Simulation summary

## GaCoFeCrC [No. 47]
SevenNet-0 (machine-learned potential) results
maximum zone-centre vibrational frequency of the computational cell: 634.5 1/cm
mixing enthalpy with respect to P4/mmm CrCo2GaC and P4/mmm CrFe2GaC: -5.804 meV/atom

## Mn4PtCo3 [No. 229]
r²SCAN results
mass density: 9.826 g/cc
avg. NN distance r_NN: 2.532 Å
unit-cell parameter a: 5.848 Å
⟨d⟩ from the Pt site to its 8 NNs: 2.532 Å

## PdTa2 [No. 140]
EAM (force field) results
volume per atom: 18.0 Å^3/atom

## Co3Ni2Ag [No. 123]
OFR2 results
total magnetic moment per atom: 1.12 μ_B/atom

## Cu2ScCaSi2 [No. 164]
r²SCAN results
out-of-plane (c-axis) ρλ product: 20.00 10⁻¹⁶ Ω m²

## CsNbCl6 [R-3], at 8 GPa
GGA-PBEsol results
wavenumber of the lowest-lying optical phonon at the Brillouin zone centre (negative if imaginary): 84.02 1/cm
average high-frequency dielectric constant: 5.250
static refractive index n(0) averaged over directions: 2.291
optical anisotropy Δn (n_e − n_o): -0.004

## MgCdTe2 [P-4m2], +3% biaxial strain in the (001) plane
GGA-PBEsol results
remark: without LO-TO splitting
ω_max(Γ): 240 1/cm

## CaGeIn4O8 [R3m]
r²SCAN results
calculated direct gap E_g,dir: 2.046 eV

## Ag2CaGeS4 [No. 23], uniaxial strain ε = +1.5% along [100]
LDA results
remark: doubtful: differences from other cells or methods may come from unequal k-meshes, smearings or other settings
wavenumber of the lowest-lying optical phonon at the Brillouin zone centre (negative if imaginary): 51.85 1/cm

## Sb2GaP3 [No. 146]
HSE results
enthalpy of formation: 0.19 eV atom⁻¹

## RuLiF6 [No. 148]
AK13 results
highest spin moment of any atom: 2.229 μB

## Ca4SSe2Te [No. 115]
GGA-PBEsol results
volume per atom: 31.8 Å^3/atom

## BiVY2O8 [No. 119]
DD-RSH-CAM results
calculated energy band gap: 4.81 eV

## AlCa2C4 [No. 139]
LDA results
N(E) within ~0.2 eV of E_F: 0.562 states/eV per atom

## zinc metasilicate [No. 12]
GGA-PBEsol results
wavenumber of the lowest-lying optical phonon at the Brillouin zone centre (negative if imaginary): 108.6 1/cm
average high-frequency dielectric constant: 3.775
lattice thermal conductivity at 300 K, averaged over x, y and z: 10.55 W m-1 K-1
isotropic average of the lattice thermal conductivity tensor at 300 K in the absence of isotopic disorder: 10.72 W m-1 K-1
static refractive index n(0) averaged over directions: 1.943
observed: ZnSiO3 (amorphous): refractive index = 1.65 (at 589 nm)

## CsKAg2ZrS4 [P2], +2.4% biaxial strain in the (010) plane
GGA-PBEsol results
remark: without LO-TO splitting
ω_max(Γ): 369 1/cm

## Nb3Ru [Fm-3m], at 15 GPa
HSE results
N(E) within ~0.2 eV of E_F: 0.424 states/eV per atom
mean magnitude of the group velocity on the Fermi surface: 6.902 10⁵ m/s

## Pt2HfS3Se3 [No. 8]
r2SCAN+D3(BJ) results
unit-cell parameter a: 18.23 Å
b: 3.642 Å
c: 5.823 Å
mass density: 7.751 g/cc
avg. NN distance r_NN: 2.459 Å
conventional unit cell angle β: 91.96 °

## Cu4PtLa [No. 187]
SCAN results
volume per atom: 15.8 Å^3/atom

## MoV2O8 [No. 35]
LDA results
volume per atom: 12.3 Å^3/atom
observed: volume = 13.18 Å³/atom (diffraction)

## Al2In2NAs3 [No. 156]
r²SCAN results
mass density: 4.880 g/cc
avg. NN distance r_NN: 2.357 Å
unit-cell parameter a: 3.961 Å
c: 13.08 Å
⟨d⟩ from the As site to its 4 NNs: 2.486 Å

## Ni2LiIO6 [No. 146]
RPA@r2SCAN results
enthalpy of formation: -1.01 eV atom⁻¹

## Cu4SiGeTe6 [No. 8]
HSE results
enthalpy of formation: -0.19 eV atom⁻¹

## potassium niobate [No. 99]
GGA-PBEsol results
volume per atom: 12.8 Å^3/atom
observed: volume = 12.98 Å³/atom (diffraction)

## MoP [P-6m2]
r²SCAN results
N(E) within ~0.2 eV of E_F: 0.376 states/eV per atom
mean magnitude of the group velocity on the Fermi surface: 6.357 10⁵ m/s
intraband plasma frequency ω_p (isotropic average): 5.497 eV
free-carrier plasma energy in the ab plane: 5.195 eV
intraband plasma frequency ω_p (E ∥ c): 6.055 eV
ρ_0λ averaged over transport directions: 11.44 10⁻¹⁶ Ω m²

## NbZrHfN2 [No. 160]
PET-OMAD-S (machine-learned potential) results
remark: without LO-TO splitting
ω_max(Γ): 528 1/cm

## Ag3BiS4 [I-42m]
PET-OMAD-S (machine-learned potential) results
compression modulus: 60 GPa

## SnCuRuMg [No. 216]
GGA-PBEsol results
compression modulus: 135 GPa

## WHfLi2O6 [No. 148]
r²SCAN results
m_h* (harmonic average over directions): 1.878 m_e

## CuLa3Ge3 [No. 44], -1% (001) biaxial strain
GGA-PBEsol results
N(E) within ~0.2 eV of E_F: 0.795 states/eV per atom
energy relative to the unstrained structure: 2.015 meV/atom
mean in-plane stress (negative in compression): -1.402 GPa

## ordered Ge0.5Si1.5C3 [No. 8], at 5 GPa
r²SCAN results
unit-cell parameter a: 16.66 Å
b: 2.801 Å
c: 4.221 Å
mass density: 3.981 g/cc
avg. NN distance r_NN: 1.705 Å
shortest Si–neighbor distance in the first coordination shell: 1.821 Å

## In2AlLaO6 [No. 148]
HSE results
calculated energy band gap: 4.11 eV